DFT results

crystal & symmetry & case & functional & remark & highest zone-center phonon frequency [cm-1] & measured \\
\hline
Ge1 S1 Se1 Sn1 & R3m, #160 & - & rSCAN & without LO-TO splitting & 235 & - \\
TiV2CN2 & P-6m2 & - & DFT (PBEsol) & without LO-TO splitting & 700 & - \\
In2 N1 P1 & P-4m2, #115 & - & DFT (PBEsol) & without LO-TO splitting & 431 & - \\
galena (PbS) & - & at 3 GPa & DFT (PBEsol) & without LO-TO splitting & 101 & PbS (Fm-3m) at ambient pressure: highest zone-centre phonon 65.04 cm⁻¹ (300 K, zone-centre TO phonon) \\
Cd1 Se1 Te2 Zn2 & I-4m2, #119 & - & Stillinger-Weber (force field) & without LO-TO splitting & 302 & - \\
Al1 N3 Sc2 & P-3m1, #164 & - & DFT (PBEsol) & without LO-TO splitting & 698 & - \\
B2 N1 P1 & P3m1, #156 & at 3 GPa & DFT (PBEsol) & without LO-TO splitting & 974 & - \\
L10 AuCu & P4/mmm, #123 & +0.5% biaxial strain in the (001) plane & EAM (force field) & without LO-TO splitting & 197 & - \\
AlN & F-43m & - & DFT (PBEsol) & without LO-TO splitting & 652 & AlN (F-43m): highest zone-centre phonon 646 cm⁻¹ (film, infrared spectroscopic ellipsometry) \\
TaNbSi & P3m1 & - & MACE-MPA-0 (machine-learned potential) & without LO-TO splitting & 304 & - \\
As3 Ga4 N1 & P-43m, #215 & - & PET-OMAD-S (machine-learned potential) & without LO-TO splitting & 437 & - \\
fluorite-type NiSi2 & - & at 2 GPa & r2SCAN meta-GGA & without LO-TO splitting & 342 & - \\